Crystal; Space group; Case; Method; Remark; Computed energy band gap [eV]; lab value
TiO2; P42/nmc; -; GW (G₀W₀@PBE); -; 3.83; TiO2 (anatase, I41/amd): band gap 3.18 eV
A-type lutetium oxide; P-3m1, trigonal; -; PBEsol; doubtful; 3.82; Lu2O3 (Ia-3): band gap 5.5 eV (optical edge)
Rb2MoO4; Fd-3m; -; LDA; -; 4.59; -
LaTiAl4; P6/mmm, hexagonal; -; rev-vdW-DF2; -; 0.00; -
CuGaSi; P4/nmm, tetragonal; ε_biax = -4.5% in the (001) plane, all other strains zero; WC; -; 0.00; -
magnesium silicon nitride; P3m1, trigonal; -; HSE06; -; 2.76; MgSiN2 (Pna21): band gap 5.6 eV (X-ray emission and absorption)
HfTiO4; I-4m2; -; LDA; -; 2.17; HfTiO4 (orthorhombic, Pbcn): optical gap 3.42 eV (film, annealed, indirect allowed transition, XPS Hf:Ti 0.38:0.62, optical absorption)
Hf4CN2; Cmme, orthorhombic; (001) plane strained biaxially by +0.8%; PBEsol; -; 0.00; -
BeZnS2; P3m1; -3% biaxial strain in the (0001) plane; GW (G₀W₀@PBE); -; 4.09; -
CrSiTe3; -; sheet, +3% biaxial strain in its plane; RPBE; -; 0.86; -
GaAl3As4; Amm2, orthorhombic; -; PW91; -; 1.11; Ga0.25Al0.75As (alloy, F-43m): band gap 2.0 eV (300 K, indirect, Schottky barrier photoresponse)
Ge2N2O; Cmc2_1, orthorhombic; (001) plane strained biaxially by +2%; HSE03; -; 3.46; -
V2S5; Cmmm; at 1.5 GPa; WC; -; 0.00; -
SrSn2As2; R-3m, rhombohedral; (0001) plane strained biaxially by -0.8%; HSE06+D3(BJ); doubtful: the step to a band edge, which was taken from another method's bands, may not hold here; 0.00; -
SnBi4Te7; P-3m1, trigonal; (0001) plane strained biaxially by +2.4%; vdW-DF-C09; -; 0.22; -
NbWS4; Cm, monoclinic; -; WC; -; 0.00; -
MoAs; I41md; on the lattice of NbAs; LAK; -; 0.00; -
bcc iron; -; initial space group Fmmm, No. 69; revPBE; -; 0.00; band gap 0 eV (a metal, no gap)
Ca2TiNiO6; P4/mmm, tetragonal; -; PBEsol; -; 0.00; -
vacancy-ordered double perovskite rubidium hexachlorostannate; -; -; r2SCAN+rVV10; -; 3.00; optical gap 4.42 eV (powder, diffuse reflectance)
GeTiO3; -; sheet; r2SCAN+rVV10; -; 2.00; -
CuAlNBr; I2_12_12_1, orthorhombic; (001) plane strained biaxially by -0.8%; PBE; -; 0.38; -
In6GaP5As2; I4mm, tetragonal; (001) plane strained biaxially by +1.6%; r²SCAN; -; 0.00; -
MgGeZn4O6; P3m1, trigonal; -; PBEsol; -; 0.52; -
Ca2ZnO3; Immm, orthorhombic; (001) plane strained biaxially by +3.6%; r²SCAN; -; 2.79; -
CuPt-ordered InGaSb2; -; -; RPBE; -; 0.00; Ga0.5In0.5Sb (alloy, F-43m): band gap 0.34 eV
phase III potassium nitrate; -; -; GW (G₀W₀@LDA); -; 7.17; -
SrFeO2; P4/mmm, tetragonal; -; PBE; -; 0.00; -
MgZnO2; I-42d, tetragonal; (100) plane strained biaxially by +1%; PBE; -; 2.05; Mg0.5Zn0.5O (alloy): band gap 4.5 eV (film)
GaAl2P3; P3m1; -; LDA; -; 1.50; -
K2NaMnF6; I4/mmm; +2.4% biaxial strain in the (001) plane; PBE; -; 0.45; -
NbWTe4; P-6m2, hexagonal; -; rVV10; -; 0.00; -